DFT results

compound	space group	system	method	remark	result	observed
BaMg3O4	#65	-	rigid-ion Morse (force field)	-	wavenumber of the lowest-lying optical phonon at the Brillouin zone centre (negative if imaginary) -158.4 cm^-1	-
Zn7S2Se3Te2	#160	-	Stillinger-Weber (force field)	-	bulk modulus 87 GPa	-
AgCd2InS4	#121	3 GPa	GGA-PBEsol	without LO-TO splitting	highest phonon wavenumber at q = 0 (without LO–TO splitting) 326 cm^-1	-
Ca2BiNbO6	#148	-	DFT-LDA	-	average high-frequency dielectric constant 6.084; mean long-wavelength refractive index 2.467; extraordinary minus ordinary refractive index -0.007	-
InGaSb	P63/mmc	-	SevenNet-l3i5 (machine-learned potential)	-	bulk modulus 41 GPa	-
CsYS2	#194	-	r²SCAN	-	atomic volume 29.1 Å³/atom	-
BaPbTe2	R3m	-	r²SCAN	without LO-TO splitting	highest phonon wavenumber at q = 0 (without LO–TO splitting) 109 cm^-1	-
HgMg2SSe2	#156	-	PET-MAD-S 1.6 (machine-learned potential)	-	atomic volume 26.2 Å³/atom	-
SrIrRhSe6	#149	-	GGA-PBEsol	-	calculated density 6.874 g/cm3; average distance from each atom to its closest neighbor 2.544 Å; length of lattice vector a 6.861 Å; lattice parameter c 5.075 Å; mean distance d_avg of the 2 nearest atoms from the Se site 2.490 Å	-
ordered Sr2Sb0.75As0.25	#38	-	r²SCAN	-	formation energy per atom -1.05 eV atom⁻¹	-
TiSi3C4	Pmm2	-	r²SCAN+rVV10	-	formation energy per atom -0.26 eV atom⁻¹	-
Ca6SiGeO2	Fm-3m	-	WC	-	calculated bandgap 0.00 eV	Ca6SiGeO2 (alloy, Pnma): band gap 0.84 eV (diffuse reflectance)
SrLaO4	#8	-	GGA-PBEsol	-	atomic volume 15.7 Å³/atom	-
ordered Hf2In0.5Al0.5	#187	in the Sc4InAl lattice	GGA-PBEsol	-	density of states N(E) averaged over approximately EF ± 0.2 eV 0.979 states/eV per atom; direction-averaged ωp 3.434 eV; in-plane Drude plasma frequency 3.187 eV; Drude ħω_p (c-axis component) 3.881 eV; orientation-averaged ρλ product 14.32 10⁻¹⁶ Ω m²; ρλ figure of merit for basal-plane transport 16.11 10⁻¹⁶ Ω m²	-
Mg2CdHgZnS5	#8	-	GGA-PBEsol	doubtful	hole effective mass (harmonic mean over directions) 0.449 mₑ	-
Sn5S2Se2Te	R3m	-2.4% biaxial strain in the (10-10) plane	GGA-PBEsol	-	strain-induced change in total energy 7.976 meV per atom; average in-plane stress (tensile positive) -2.050 GPa	-
Ge3Si7	Imm2	-	GFN1-xTB (tight binding)	-	atomic volume 22.6 Å³/atom	-
CaSn2Pb2S5	#44	-	HSE	-	calculated bandgap 0.73 eV	-
LiRhF4	#65	+1.2% strain applied along the [010] axis	GGA-PBEsol	-	atomic volume 11.5 Å³/atom	-
SiTe	#36	-	HSEsol	-	calculated bandgap 0.95 eV	SiTe (amorphous): optical gap 1.24 eV (mobility edge to mobility edge transition, pump-probe reflectivity)
Sc2Zr2FeRuCo2	I4mm	-1.2% biaxial strain in the (001) plane	PET-OMat-S (machine-learned potential)	-	atomic volume 15.9 Å³/atom	-
rock-salt BaTe	-	-	optPBE-vdW	-	atomic volume 44.2 Å³/atom	volume 42.62 Å³/atom (diffraction)
NaCdP	P63/mmc	-	r²SCAN	-	hole effective mass (harmonic mean over directions) 0.146 mₑ	-
Li2Ge2AsP	#6	-	r²SCAN	-	calculated bandgap 0.29 eV	-
Ba2ZnSeO6	#225	under biaxial strain of +2.4% in the (001) plane	DFT-LDA	-	strain-induced change in total energy 5.619 meV per atom; average in-plane stress (tensile positive) 3.082 GPa	-
ordered SrS0.25Se0.75	#47	-	GGA-PBEsol	-	hole effective mass (harmonic mean over directions) 0.426 mₑ; G_Hill 30.46 GPa; VRH-averaged elastic modulus E 75.19 GPa; maximum zone-centre phonon frequency ω_max of the modelled cell 205.3 cm^-1; Poisson's ratio νH in the Hill approximation 0.234; polycrystalline longitudinal sound velocity 4.446 km/s	-
Sn2O3	#12	under biaxial strain of -1% in the (001) plane	r²SCAN+D3(BJ)	-	strain-induced change in total energy 1.281 meV per atom; average in-plane stress (tensile positive) -1.322 GPa	-
TiRhAs	#216	uniaxial ε_[111] = +2%, ε⊥ = 0	HSE	-	average distance from each atom to its closest neighbor 2.532 Å; minimum distance from Ti to its nearest neighbors 2.530 Å; longest Ti–neighbour distance in the first coordination sphere 2.564 Å	-
Cs2Ag2HfSeS3	#1	-	GGA-PBEsol	-	aggregate shear-wave velocity VS 1.651 km/s; ΘD (elastic) 178.9 K	-
TaSnS3Se	#156	-	HSE06+D3(BJ)	-	atomic volume 20.3 Å³/atom	-
Hf2SnGeO8	#35	-	r²SCAN	-	wavenumber of the lowest-lying optical phonon at the Brillouin zone centre (negative if imaginary) 92.56 cm^-1	-
Al3As2Sb	#156	under biaxial strain of -1% in the (0001) plane	GGA-PBEsol	-	strain-induced change in total energy 2.243 meV per atom; average in-plane stress (tensile positive) -1.422 GPa	-